{"formula": "alpha-Mg", "xc": "PBEsol", "average volume per atom [Å^3/atom]": 22.5, "experimental value": "volume = 23.24 Å³/atom (diffraction)"}
{"formula": "cubic SnF4", "sg": "I-43m, No. 217", "case": "P = 6 GPa", "xc": "r²SCAN+D3(BJ)", "average volume per atom [Å^3/atom]": 11.4, "experimental value": "SnF4 (I4/mmm) at ambient pressure: volume = 13.01 Å³/atom (diffraction)"}
{"formula": "LaRhPb3", "sg": "I4mm", "xc": "r²SCAN+rVV10+SOC", "average volume per atom [Å^3/atom]": 27.1}
{"formula": "stannite-type Cu2CdSnSe4", "case": "biaxially strained by -1.2% in the (100) plane", "xc": "PBEsol", "average volume per atom [Å^3/atom]": 23.8, "experimental value": "unstrained Cu2CdSnSe4 (I-42m): volume = 24.26 Å³/atom (diffraction)"}
{"formula": "trigonal InGa2AsSb2", "sg": "P3m1, No. 156", "xc": "SevenNet-0 (machine-learned potential)", "average volume per atom [Å^3/atom]": 30.0}
{"formula": "tetragonal Hf4IrAu", "sg": "P4/mmm, No. 123", "case": "+3% uniaxial strain parallel to [001]", "xc": "r²SCAN-L", "average volume per atom [Å^3/atom]": 19.8}
{"formula": "Sc3Ti3Ru2Al4", "sg": "I4/mmm", "xc": "HSE06", "average volume per atom [Å^3/atom]": 16.6}
{"formula": "BaInAs", "sg": "P3m1", "xc": "PBEsol", "average volume per atom [Å^3/atom]": 31.9}